Computed values

Task: estimate the PBEsol+D3(BJ) result for Bi2Se2Te in R3m.
Answer: volume 28 Å³/atom
Experiment gives Bi2Se2Te (R-3m) a volume of 29.43 Å³/atom (diffraction).